Computed values

Calculations on Cs3ZnBr5 (space group #140) (ε_biax = -3% in the (001) plane) with r2SCAN yield a computed lowest direct bandgap of 4.396 eV.
With HSE06@PBE, we obtain for PdSeO4 (space group #15) a computed lowest direct bandgap of 3.258 eV.
Calculations on RbGeI3 (space group Pm-3m) (at 2 GPa) with GW (G₀W₀@PBE) yield a computed lowest direct bandgap of 0.739 eV.
Calculations on Mg3SSe2 (space group P3m1) (-1.5% uniaxial strain along [11-20]) with PBEsol yield a computed lowest direct bandgap of 2.395 eV.
With PBE+D3(BJ), we obtain for ordered Ge0.25Si0.75O2 (space group #143) (-0.8% axial strain in the [0001] direction) a computed lowest direct bandgap of 4.768 eV.
With GW (G₀W₀@PBEsol), we obtain for CSi3O8 (space group #12) a computed lowest direct bandgap of 5.316 eV.
With revPBE+D3(BJ), we obtain for BaS2 (space group #15) (ε_biax = +2% in the (001) plane) a computed lowest direct bandgap of 1.734 eV.
With PBE0, we obtain for ordered Hf0.5Ti0.5O2 (space group #12) a computed lowest direct bandgap of 5.813 eV.
With PBEsol, we obtain for HfZrO4 (space group P-4m2) (+1.6% uniaxial strain along [110], other dimensions held) a computed lowest direct bandgap of 4.169 eV.
With PBE, we obtain for MgHg3Zn2S6 (space group #156) (-2.25% axial strain in the [0001] direction) a computed lowest direct bandgap of 0.375 eV.
When ZnTe (F-43m) is measured, the band gap is 2.25 eV (sphalerite, at Γ). Calculations on ZnTe with PBE yield a computed lowest direct bandgap of 1.020 eV.
With LAK, we obtain for La2YScO6 (space group P4/mmm) (at 3 GPa) a computed lowest direct bandgap of 2.339 eV.
Calculations on TiSi2O6 (space group C2) with PBE yield a computed lowest direct bandgap of 4.236 eV.
With PBEsol, we obtain for Cd3Se2Te (space group P3m1) (+2% biaxial strain in the (0001) plane) a computed lowest direct bandgap of 0.153 eV.
With PBE0, we obtain for Cd2GaTaAs4 (space group Pmm2) a computed lowest direct bandgap of 1.445 eV.
Calculations on Ba3SrO2Br4 (space group #8) with r2SCAN yield a computed lowest direct bandgap of 3.836 eV.
Experiment gives BN (hexagonal (h-BN), P63/mmc) a smallest direct gap of 6.45 eV (film, doped, 300 K, photocurrent excitation spectroscopy). Calculations on h-BN (P63/mmc before relaxation) with GFN1-xTB (tight binding) yield a computed lowest direct bandgap of 3.349 eV.
When unstrained SnO2 (tetragonal, P42/mnm) is measured, the band gap is 3.6 eV. Calculations on rutile SnO2 (space group P42/mnm) (-0.8% biaxial strain in the (001) plane) with HSE06@PBE yield a computed lowest direct bandgap of 2.943 eV.
Measurements on MgSiN2 (Pna21) find a smallest direct gap of 6.35 eV (film, optical transmittance). Calculations on MgSiN2 (space group P3m1) with GW (G₀W₀@PBE) yield a computed lowest direct bandgap of 2.773 eV.
With PBE0, we obtain for Al2NP (space group P3m1) a computed lowest direct bandgap of 0.940 eV.
Experiment gives unstrained SnS (orthorhombic, Pnma) a smallest direct gap of 1.3 eV. Calculations on β-SnS (space group Cmcm) (-1.2% uniaxial strain along [001]) with HSE06@PBE yield a computed lowest direct bandgap of 0.990 eV.
Experimentally, MgO2 (Pa-3) has an optical gap of 4.41 eV (nanostructure, UV-Vis absorption). Calculations on pyrite-type MgO2 with PBEsol yield a computed lowest direct bandgap of 4.097 eV.
Measurements on ZnSe (P63mc) find a band gap of 2.8 eV (wurtzite). With PBEsol, we obtain for wurtzite ZnSe (space group #186) a computed lowest direct bandgap of 1.288 eV.
With B3LYP, we obtain for Zn3HgSTe3 (space group Pmm2) a computed lowest direct bandgap of 1.742 eV.